Computed values

We ran DFT-HSE06 on rhombohedral Ir1 Mg2 O6 Zn1 (No. 146) and found that its calculated band gap is 1.86 eV.
When H5As3O10 (P-1) is calculated with DFT-HSE06, the calculated band gap is 5.54 eV.
We ran DFT-r2SCAN on orthorhombic La1 S3 Sb1 (No. 62) and found that its calculated band gap is 1.24 eV.
We ran DFT-r2SCAN on tetragonal Ni2 Rh1 Ti3 (No. 123) and found that its calculated band gap is 0.00 eV.
We ran DFT-HSE06 on monoclinic Br4 Ga1 K2 Tl1 (No. 10) and found that its calculated band gap is 3.90 eV.
We ran DFT-HSE06 on triclinic ordered VBr₁.₅Cl₁.₅ (No. 1) and found that its calculated band gap is 2.79 eV.
We ran DFT-HSE06 on trigonal Cl6 Na1 Rb1 Te1 (No. 149) and found that its calculated band gap is 3.88 eV.
When CuTi2O2(PO4)2 (P21/c) is calculated with DFT-HSE06, the calculated band gap is 3.96 eV.
When monoclinic Ac1 Ce1 K2 Te4 (No. 10) is calculated with r2SCAN+rVV10, the calculated band gap is 1.07 eV.
When NiH6I2 (C2/m) is calculated with DFT-HSE06, the calculated band gap is 2.37 eV.
When orthorhombic Co1 Nb1 Te2 (No. 64) is calculated with DFT-HSE06, the calculated band gap is 0.00 eV.
We ran r2SCAN+U on MnP2O7 (P21) and found that its calculated band gap is 2.06 eV.
We ran DFT-HSE06 on monoclinic Fe1 Na2 O4 Tl1 (No. 10) and found that its calculated band gap is 2.64 eV.
When monoclinic ordered LiGaTe₁.₅Se₀.₅ (No. 5) is calculated with DFT-HSE06, the calculated band gap is 2.65 eV.
When orthorhombic Ba4 Sb4 Se11 (No. 58) is calculated with DFT-HSE06, the calculated band gap is 1.70 eV.
When monoclinic Cd3 Ga2 Te6 (No. 5) is calculated with r2SCAN+rVV10, the calculated band gap is 1.14 eV.
We ran r2SCAN+U+rVV10 on Rb2NiCl6 (Fm-3m) and found that its calculated band gap is 0.67 eV.
We ran DFT-HSE06 on monoclinic Br2 I1 Mn1 Tl1 (No. 11) and found that its calculated band gap is 3.66 eV.
We ran DFT-r2SCAN on PdAg2Au3 (Fddd) and found that its calculated band gap is 0.00 eV.
When Ba2Zn2Bi2O (P63/mmc) is calculated with DFT-HSE06, the calculated band gap is 0.36 eV.
When orthorhombic Ce1 F4 K1 (No. 62) is calculated with DFT-HSE06, the calculated band gap is 4.73 eV.
When orthorhombic As2 Sr1 (No. 62) is calculated with DFT-HSE06, the calculated band gap is 0.00 eV.
When orthorhombic K1 Lu1 Mn1 S3 (No. 63) is calculated with DFT-r2SCAN, the calculated band gap is 2.15 eV.
We ran DFT-HSE06 on NaBiWMoO8 (I-4) and found that its calculated band gap is 3.74 eV. In the lab, NaBiWMoO8 (alloy, I41/a) shows a band gap of 3.24 eV (optical absorption).